NdRu3B2 (P6/mmm): calculated and measured properties

### Volume
| source | value | notes |
|---|---|---|
| DFT-r2SCAN | 13.41 Å³/atom | calculated |
| expt. | 13.32 Å³/atom | diffraction |